Calculated properties

Task: estimate the GGA-PBEsol result for Ga2AlAs3 [Imm2].
Answer: E_form -0.35 eV atom⁻¹

Q: What does r²SCAN give for the (010) surface of FeNiB [Ima2] (5.0 Å thick layer)?
A: The magnetic moment per atom is 0.93 μ_B/atom.

Q: What does WC give for a (001) film of Pd (about 10 Å thick, with Au for the outermost Pd)?
A: The electronic DOS in a window of about ±0.2 eV centered on the Fermi energy is 1.289 states/eV per atom.

Task: estimate the r²SCAN result for a neutral In-on-Al antisite in InGa2AlO6 [R3] (40-atom cell).
Answer: average displacement of first-nearest-neighbor atoms away from the defect site 0.170 Å and greatest distance moved by any host atom 0.229 Å

Task: estimate the GGA-PBEsol result for a neutral O vacancy (next to 2 Ta) in K2TaNbO6 [P4/mmm] (30-atom cell) (remark: doubtful: the moment doesn't fit the electron count, so bands are partly filled on this k-mesh).
Answer: net spin magnetic moment per cell 0.761 Bohr magnetons and max. atomic spin moment m_s 0.078 Bohr magnetons

Task: estimate the PBE0@PBE result for the (110) surface of ordered Ge0.5Si0.5O2 [C222_1] (10.0 Å thick layer).
Answer: calculated minimum vertical band gap 6.498 eV

Task: estimate the GGA-PBEsol result for Ag2In2TeSe3 [Fmm2].
Answer: average distance d_avg from Se to the 4 nearest atoms 2.615 Å

Task: estimate the DFT-LDA result for HfNbN2 [P-3m1].
Answer: electronic DOS in a window of about ±0.4 eV centered on the Fermi energy 0.271 states/eV per atom

Q: What does rev-vdW-DF2 give for a sheet of alpha-GeSe (2L)?
A: The mean nearest-neighbour (NN) spacing is 2.553 Å, the distance between the outermost atomic planes is 8.119 Å and the average layer-to-layer distance is 5.544 Å.

Q: What does GGA-PBEsol give for a neutral O interstitial in BaSrRu2O6 [Amm2] (30-atom cell)?
A: The greatest distance moved by any host atom is 0.749 Å.

Task: estimate the RPBE result for CdMgTe2 [P-4m2].
Answer: conduction-band effective mass 0.13 m0

Q: What does GGA-PBEsol give for Cd2SnO4 [Pbam]?
A: The E_form is -1.40 eV atom⁻¹.

Q: What does GGA-PBEsol give for vanadium incorporated on the tin sublattice in ordered Sn0.5Ge0.5O2 [Cmmm] (1 of 4 replaced)?
A: The net spin magnetic moment per cell is 1 Bohr magnetons and the max. atomic spin moment m_s is 0.939 Bohr magnetons.

Task: estimate the r²SCAN result for BaMg4Si3 [P4/mmm].
Answer: electronic DOS in a window of about ±0.4 eV centered on the Fermi energy 0.128 states/eV per atom

Task: estimate the GGA-PBEsol result for ilmenite CdSnO3.
Answer: lattice parameter a 5.493 Å, unit cell dimension c 14.99 Å, density 7.098 g/cm^3, mean nearest-neighbour (NN) spacing 2.095 Å and closest atom–atom distance 2.061 Å
Experimentally, CdSnO3 (R-3) has a = 5.453, c = 14.96 Å. Experimentally, CdSnO3 (perovskite type, Pnma) has a density of 7.615 g/cm³ (X-ray cell volume).

Q: What does HSE06@PBE give for a neutral vacant oxygen site (VO) (site 4 of 4) in Mg4GeSiO8 [P3m1] (28 atoms per supercell)?
A: The calculated max. energy gap near E_F is 4.092 eV and the calculated E_LUMO − E_HOMO is 4.092 eV.